Simulation summary

YZr5 (P-62m, no. 189) by r2SCAN → width of hyperbolic range 0.00 eV, mean interband ε2 from 800 to 2500 nm 47
GdBiBr6 (C2, no. 5) by r2SCAN+rVV10 → volume 35.2 Å³ per atom
Zr5Ni2Sb (I4/mcm, no. 140) by r2SCAN → states at Fermi level with spin-orbit coupling 0.88 per eV per atom
Ca6Si2Bi (Immm) by r2SCAN → electrons per atom (filled shells, Si 3p) 4.0, band centre from the Fermi level (filled shells, Si 3p) -1.90 eV, electrons per atom (filled shells, Bi 6s) 1.9, band centre from the Fermi level (filled shells, Bi 6s) -10.87 eV, electrons per atom (filled shells, Bi 6p) 4.9, band centre from the Fermi level (filled shells, Bi 6p) -2.34 eV
HfZrIr6 (P4/mmm, no. 123), iridium-193 Mössbauer spectra by r2SCAN → mean isomer shift against Ir metal 0.57 mm/s
SiSeS (Cmmm, no. 65) by r2SCAN → r2SCAN gap without the coupling 2.44 eV
C12H15N3S (P-1, no. 2) by r2SCAN+rVV10 → electron mass (at 19° from [110]) 0.70 m_e, electron mass (at 22° from a) 2.7 m_e, electron mass (at 12° from the normal to the ab plane) 7.4 m_e
Pd4Ge (Cmmm) by r2SCAN → states at the Fermi level 0.38 per eV per atom
K4BiF (Cmcm) by r2SCAN shifted to the HSE06 gap + SOC → refractive index at long wavelengths 2.66, electronic permittivity 7.05, refractive index at 589 nm 2.57, birefringence at long wavelengths 0.092, birefringence at 589 nm 0.283, onset of direct absorption at 1 per μm 0.65 eV
K3As11 (Pbcn, no. 60) by r2SCAN+rVV10 → volume 30.0 Å³ per atom [experiment: volume = 30.00 Å³/atom (diffraction)]
CsRb2UO4 (C2/m, no. 12) by r2SCAN+U → sizes of spin moments (with spin-orbit coupling, U) 0.78 μB
Sr2Ag6P5 (I4/mmm, no. 139) by r2SCAN → electrons per atom (filled shells, Ag 4d) 9.8, band centre from the Fermi level (filled shells, Ag 4d) -5.09 eV, electrons per atom (filled shells, P 3p) 4.2, band centre from the Fermi level (filled shells, P 3p) -3.82 eV
YPd14In (P4/mmm) by r2SCAN → reflectance (450 nm) 56 %, reflectance (550 nm) 59 %, reflectance (633 nm) 65 %, reflectance (650 nm) 66 %
RbLiInF5 (C2/c, no. 15) by r2SCAN → mean Bader basin volume (Rb) 25.9 Å³, mean Bader basin volume (Li) 3.2 Å³, mean Bader basin volume (In) 11.2 Å³, mean Bader basin volume (F) 17.6 Å³
RbKCuBr4 (P2_1/m, no. 11) by HSE06 → calculated band gap 1.83 eV
C13H11N3O (P-1, no. 2) by r2SCAN+rVV10 → shear modulus 5.9 GPa, Young's modulus 15.5 GPa, Poisson ratio 0.31, density 1.43 g/cm³, hydrostatic bulk modulus 11.7 GPa, universal anisotropy index 5.1
Sr2AuZn (P2_1/m, no. 11) by r2SCAN → mean Bader charge (Sr) 1.28 e, mean Bader charge (Au) -1.71 e, mean Bader charge (Zn) -0.85 e
Sr2RhPtZn6 (Fm-3m, no. 225) by r2SCAN → permittivity at 633 nm (ε1) 5.6, permittivity at 633 nm (ε2) 9.1
Ti2FePdPt2Al2 (P-4m2, no. 115) by r2SCAN → electrons per atom (filled shells, Pt 5d) 8.9, band centre from the Fermi level (filled shells, Pt 5d) -4.56 eV, electrons per atom (filled shells, Al 3p) 2.5, band centre from the Fermi level (filled shells, Al 3p) -3.91 eV
Ba3YbTa2O9 (P-3m1) by r2SCAN → mean Bader charge (Ba) 1.58 e, mean Bader charge (Yb) 1.78 e, mean Bader charge (Ta) 2.91 e, mean Bader charge (O) -1.37 e
C6H7N3O2 (P2_1/c, no. 14) by r2SCAN+rVV10 → mean Bader basin volume (C) 9.4 Å³, mean Bader basin volume (H) 4.3 Å³, mean Bader basin volume (O) 16.0 Å³, mean Bader basin volume (N) 12.7 Å³
Cs3K2UO6 (C2/m, no. 12) by r2SCAN → site moments (U) 0.05 μB
ScZn3 (Cmcm) by r2SCAN → plasma frequency 5.08 eV, rms Fermi velocity 6.18 ×10⁵ m/s, resistivity times mean free path 12.6 ×10⁻¹⁶ Ω m², lowest plasma frequency 4.30 eV, highest plasma frequency 5.84 eV, resistivity times mean free path along best axis 9.32 ×10⁻¹⁶ Ω m²
CoFe2Br8 (C2/m, no. 12) by HSE06 → calculated least direct gap 2.84 eV
Zn3Al4 (C2/m, no. 12) by r2SCAN → states at the Fermi level 0.35 per eV per atom
Nb6GaC4 (Cmcm) by r2SCAN → interband ε2 (3 eV) 17, interband ε2 (5 eV) 11
MgIr2Si (Cmcm, no. 63) by r2SCAN → formation energy -0.60 eV per atom
RbAg2ICl6 (P1, no. 1) by r2SCAN+rVV10 → mean Bader charge (Rb) 0.87 e, mean Bader charge (Ag) 0.60 e, mean Bader charge (I) 1.10 e, mean Bader charge (Cl) -0.53 e
HfTiRhIr (F-43m) by r2SCAN → mean Bader charge (Hf) 1.71 e, mean Bader charge (Ti) 1.50 e, mean Bader charge (Rh) -1.23 e, mean Bader charge (Ir) -1.98 e
Sc4Co3Ni (P4/mmm, no. 123) by r2SCAN → mean Bader charge (Sc) 1.44 e, mean Bader charge (Co) -1.42 e, mean Bader charge (Ni) -1.52 e
Ti3NS3 (P2_1/m, no. 11) by r2SCAN → mean interband ε2 from 800 to 2500 nm 19
Y4BiAsTe2 (P2/m, no. 10) by r2SCAN+rVV10 → states at the Fermi level 0.41 per eV per atom